Calculated properties

1. orthorhombic Ce₄Ni₃Pt (Pmm2): r²SCAN volume 22 Å³/atom
2. triclinic Ni₇PtSi₈ (P1̄): GGA-PBEsol volume 12 Å³/atom
3. Pd12PbBi3 (Pmm2): r²SCAN volume 17 Å³/atom
4. cubic BiGa₁₅N₁₆ (Im3̄m): r²SCANh volume 10 Å³/atom
5. Sc2InN (P63/mmc): HSE volume 17 Å³/atom
6. orthorhombic Cs₂Mn₃S₄ (Ibam): r²SCAN+rVV10 volume 26 Å³/atom [measured: volume 26.86 Å³/atom (diffraction)]
7. Cu3V2O8 (P-1): HSE volume 13 Å³/atom [measured: volume 11.98 Å³/atom (diffraction)]
8. orthorhombic AgPtAsS₂ (Cmc2₁): r²SCAN+rVV10 volume 19 Å³/atom